Within PBEsol, MgRu2 (Fd-3m) (on the lattice of MgCu2) is found to have a DOS near EF (about ±0.2 eV) of 1.439 states/eV per atom, a ħω_p (directional average) of 5.008 eV and a mean ρ0 × λ over crystal directions of 6.059 10⁻¹⁶ Ω m². rock-salt SeSr (Fm-3m) (+0.75% uniaxial strain along [001]) was studied in PBE, where its mean atomic volume equals 31.6 A^3/atom. When unstrained SeSr (Fm-3m) is measured, the volume is 30.23 Å³/atom (diffraction). Within PBEsol, LaTe (Fm-3m) (on the lattice of InTe) is found to have an electron-phonon resistivity at 300 K of 17.0 μΩ-cm. Experimentally, unstrained LaTe (NaCl type, Fm-3m) has a resistivity of 50 μΩ cm. Within RPBE, O2Sn (I-42d) is found to have a mean atomic volume of 22.9 A^3/atom. In experiments on O2Sn (P42/mnm), the volume is 11.92 Å³/atom (diffraction). zinc-blende InP (+2.4% uniaxial strain along [111]) was studied in mBJ, where its hole conductivity effective mass (directional harmonic mean) equals 0.242 m_e. In experiments on unstrained InP (sphalerite, F-43m), the hole mass is 0.4 m_e. NbPt2 (Immm) was studied in LDA, where its mean atomic volume equals 15.2 A^3/atom. Experiment gives it a volume of 15.60 Å³/atom (diffraction). Within LDA, AlBPSb (P3m1) (remark: without LO-TO splitting) is found to have a highest optical phonon frequency at Γ of 677 cm^-1. Within PBEsol, rutile GeO2 (P42/mnm) (-1.5% biaxial strain in the (001) plane) is found to have a bulk modulus of 258 GPa. In the lab, unstrained GeO2 (rutile, P42/mnm) shows a bulk modulus of 258 GPa (K' assumed 7). Within PBE+SOC, AlB2-type TiB2 (P6/mmm) is found to have a DOS near EF (about ±0.2 eV) of 0.132 states/eV per atom. KS2Y (R-3m) (-0.75% biaxial strain in the (0001) plane) was studied in HSE06@PBE, where its calculated Eg equals 3.30 eV. As measured, KS2Y (R-3m) has an optical gap of 4.01 eV (at room temperature, from photoluminescence excitation spectra, on an Eu-doped single crystal). Rb2PtC2 (P-3m1) was studied in PBEsol, where its lowest zone-center optical phonon frequency (negative if imaginary) equals 36.79 cm^-1, its directionally averaged lattice thermal conductivity κL at 300 K equals 6.829 W/(m K), its phonon thermal conductivity κph in the plane normal to c at 300 K equals 1.387 W/(m K), its phonon thermal conductivity along the c-axis at 300 K equals 17.71 W/(m K) and its average lattice thermal conductivity of the isotopically pure crystal at 300 K equals 6.890 W/(m K). Within PBE, galena (PbS) (Fm-3m) (at 3 GPa) is found to have a mean atomic volume of 25.7 A^3/atom. In experiments on PbS (Fm-3m) at ambient pressure, the volume is 25.91 Å³/atom (150 K, diffraction). Within PBE, Ge2TaTi (P4mm) is found to have a ΔHf of -0.30 eV atom⁻¹. Within PET-OMat-S (machine-learned potential), C3Si2Ta (P3m1) is found to have a Hill shear modulus of 107.8 GPa, a Hill Young's modulus EH of 273.5 GPa, a stiffness matrix element C11 of 385.1 GPa, a stiffness matrix element C12 of 100.1 GPa, a stiffness matrix element C13 of 96.02 GPa and a stiffness matrix element C33 of 420.7 GPa. Within RPBE, B2 CdSc is found to have a DOS near EF (about ±0.2 eV) of 1.060 states/eV per atom, a Fermi velocity averaged over the Fermi surface of 3.366 10⁵ m/s, a ħω_p (directional average) of 4.022 eV and a mean ρ0 × λ over crystal directions of 12.01 10⁻¹⁶ Ω m². TiNbC2 (P-3m1) was studied in r2SCAN, where its mean atomic volume equals 11.3 A^3/atom.